| compound | symmetry | system | experiment | method | remark | result |
|---|---|---|---|---|---|---|
| beta-YPS | C2/m, no. 12 | Y-site Sc, Sc doping level: 10% | - | HSEsol | - | calculated maximum gap around the Fermi energy 6.571 eV; calculated gap between the highest occupied and lowest unoccupied levels 6.571 eV |
| Mg2Cd4ZnSe7 | R3m, no. 160 | neutral Se vacancy (site 4 of 7), calculated in a cell of 42 atoms | - | DFT-LDA | - | calculated maximum gap around the Fermi energy 0.913 eV; calculated gap between the highest occupied and lowest unoccupied levels 0.913 eV |
| Be8PO7 | Cc, no. 9 | middle pair | - | DFT (PBEsol) | - | calculated maximum gap around the Fermi energy 3.780 eV; calculated gap between the highest occupied and lowest unoccupied levels 0.498 eV |
| Sn3Ge5Se5Te3 | Cm, no. 8 | neutral Se vacancy (site 1 of 4), calculated in a cell of 32 atoms | - | DFT-LDA | - | calculated maximum gap around the Fermi energy 0.322 eV; calculated gap between the highest occupied and lowest unoccupied levels 0.322 eV |
| Sr2InTaO6 | C2/m, no. 12 | O-site S (3-fold site), 1-in-24 replacement | undoped Sr2InTaO6 (P21/c): band gap = 3.84 eV (powder, diffuse reflectance) | evGW0@r2SCAN | - | calculated maximum gap around the Fermi energy 5.538 eV; calculated gap between the highest occupied and lowest unoccupied levels 5.538 eV |
| barium dibromide | P31m, no. 157 | Ba-site La (site 1 of 2), 1-in-9 replacement | - | DFT (r2SCAN) | - | calculated maximum gap around the Fermi energy 4.164 eV; calculated gap between the highest occupied and lowest unoccupied levels 0.000 eV |
| K2NaGaI4 | P2/m, no. 10 | neutral I vacancy (next to 2 Ga, 3 K and 1 Na), calculated in a cell of 32 atoms | - | DFT (PBEsol) | - | calculated maximum gap around the Fermi energy 1.891 eV; calculated gap between the highest occupied and lowest unoccupied levels 0.458 eV |
| argutite (germanium(IV) oxide) | - | Ge-site Sn, 1-in-16 replacement | undoped GeO2 (rutile, P42/mnm): band gap = 4.68 eV | r2SCAN0 | - | calculated maximum gap around the Fermi energy 4.851 eV; calculated gap between the highest occupied and lowest unoccupied levels 4.851 eV |
| SrO2 | Cmcm | - | - | DFT-LDA | - | calculated maximum gap around the Fermi energy 2.490 eV; calculated gap between the highest occupied and lowest unoccupied levels 2.490 eV |
| Cd3SeTe2 | P-4m2, no. 115 | Te-site S (site 2 of 3), 1-in-8 replacement | - | DD-PBE0 | - | calculated maximum gap around the Fermi energy 1.288 eV; calculated gap between the highest occupied and lowest unoccupied levels 1.288 eV |
| Y2VPO8 | I-4m2 | Sb substituting for P, 1 in 4 | - | LDA+U | - | calculated maximum gap around the Fermi energy 3.332 eV; calculated gap between the highest occupied and lowest unoccupied levels 3.332 eV |
| Mg2Cd5ZnS8 | Cm, no. 8 | - | - | GW (G0W0@PBEsol) | - | calculated maximum gap around the Fermi energy 2.533 eV; calculated gap between the highest occupied and lowest unoccupied levels 2.533 eV |
| Sc3InAl2N6 | Pm, no. 6 | Sc-site Pb (site 2 of 3), 1-in-12 replacement | - | hybrid DFT (HSE06) | - | calculated maximum gap around the Fermi energy 1.113 eV; calculated gap between the highest occupied and lowest unoccupied levels 0.655 eV; total spin magnetic moment of the cell 1 μB; highest spin magnetic moment among all atomic sites 0.197 μB |
| SrSnTeO6 | P312, no. 149 | - | - | hybrid DFT (HSE06) | - | calculated maximum gap around the Fermi energy 4.566 eV; calculated gap between the highest occupied and lowest unoccupied levels 4.566 eV |
| CsAgAu2Se2 | C2/m, no. 12 | neutral Ag vacancy, calculated in a cell of 36 atoms | - | HSEsol | - | calculated maximum gap around the Fermi energy 1.987 eV; total spin magnetic moment of the cell 1 μB; highest spin magnetic moment among all atomic sites 0.095 μB |
| β-InSe | P63/mmc | - | band gap = 1.34 eV (as the energy of the lowest free exciton, at 17 K, by optical absorption, on a single crystal) | RS-DDH | - | calculated maximum gap around the Fermi energy 1.320 eV; calculated gap between the highest occupied and lowest unoccupied levels 1.320 eV |
| Al7P3As4 | R3m, no. 160 | Al-site Cd (site 2 of 7), 1-in-21 replacement | - | DFT (PBEsol) | - | calculated maximum gap around the Fermi energy 1.132 eV; calculated gap between the highest occupied and lowest unoccupied levels 0.000 eV |
| Ga7AlTe4Se4 | P3m1, no. 156 | neutral Ga vacancy (site 3 of 7), calculated in a cell of 48 atoms | - | HSE06+D3(BJ) | - | calculated maximum gap around the Fermi energy 0.418 eV; calculated gap between the highest occupied and lowest unoccupied levels 0.000 eV |
| monoclinic aluminum orthoniobate | C2/m, no. 12 | Al-site Se, 1-in-6 replacement | - | r2SCANh | doubtful: the cell isn't fully relaxed | calculated maximum gap around the Fermi energy 2.129 eV; calculated gap between the highest occupied and lowest unoccupied levels 2.129 eV; total spin magnetic moment of the cell 1 μB; highest spin magnetic moment among all atomic sites 0.221 μB |
| Pb6S5Se | P-3m1, no. 164 | - | - | AM05 | - | calculated maximum gap around the Fermi energy 0.447 eV; calculated gap between the highest occupied and lowest unoccupied levels 0.447 eV |
| MgCd4Zn2Te7 | Imm2, no. 44 | - | - | hybrid DFT (HSE06) | - | calculated maximum gap around the Fermi energy 1.788 eV; calculated gap between the highest occupied and lowest unoccupied levels 1.788 eV |
| KZn4P3 | R-3m, no. 166 | Zn-site Hg (4-fold site), 1-in-16 replacement | - | mTASK | - | calculated maximum gap around the Fermi energy 0.648 eV; calculated gap between the highest occupied and lowest unoccupied levels 0.648 eV |
| Rb2ThSnS4 | P2/m, no. 10 | Rb-site Cs (site 2 of 2), 1-in-8 replacement | - | DD-PBE0 | - | calculated maximum gap around the Fermi energy 2.327 eV; calculated gap between the highest occupied and lowest unoccupied levels 2.327 eV |
| Na2LiIrCl6 | R3, no. 146 | - | - | hybrid DFT (HSE06) | - | calculated maximum gap around the Fermi energy 3.897 eV; calculated gap between the highest occupied and lowest unoccupied levels 3.897 eV |
| SrFeO6I | P312, no. 149 | I-site S, 1-in-6 replacement | - | HISS | not the ground state; doubtful: the run may have ended in a false, metastable or unconverged electronic or spin state | calculated maximum gap around the Fermi energy 2.870 eV; calculated gap between the highest occupied and lowest unoccupied levels 0.000 eV |
| ScInGaN3 | P3m1, no. 156 | - | - | DFT (r2SCAN) | - | calculated maximum gap around the Fermi energy 1.235 eV; calculated gap between the highest occupied and lowest unoccupied levels 1.235 eV |
| GaAl3As3Sb | P3m1, no. 156 | neutral As vacancy (next to 3 Al and 1 Ga), calculated in a cell of 32 atoms | - | hybrid DFT (HSE06) | - | calculated maximum gap around the Fermi energy 0.290 eV; calculated gap between the highest occupied and lowest unoccupied levels 0.000 eV |
| Pb3Hf2SnO9 | P3m1, no. 156 | O-site S (site 2 of 3), 1-in-18 replacement | - | hybrid DFT (HSE06) | - | calculated maximum gap around the Fermi energy 2.770 eV; calculated gap between the highest occupied and lowest unoccupied levels 2.770 eV |
| Hg2ZnS3 | C2, no. 5 | Hg-site Ga, Ga doping level: 25% | - | rev-vdW-DF2 | - | calculated maximum gap around the Fermi energy 0.244 eV; calculated gap between the highest occupied and lowest unoccupied levels 0.000 eV |
| stannite Cu2HgSnS4 | - | Hg-site Mg, 1-in-4 replacement | undoped Cu2HgSnS4 (I-42m): optical gap = 0.9 eV (at an unstated temperature) | hybrid DFT (HSE06) | - | calculated maximum gap around the Fermi energy 0.980 eV; calculated gap between the highest occupied and lowest unoccupied levels 0.980 eV |
| InGa6P7 | P1, no. 1 | Ga-site Zn (site 2 of 3), 1-in-12 replacement | - | BLYP+D3(BJ) | - | calculated maximum gap around the Fermi energy 1.559 eV; calculated gap between the highest occupied and lowest unoccupied levels 0.000 eV |
| Ga16RhSe15 | P3m1, no. 156 | - | - | DFT-LDA | - | calculated maximum gap around the Fermi energy 0.677 eV; calculated gap between the highest occupied and lowest unoccupied levels 0.000 eV |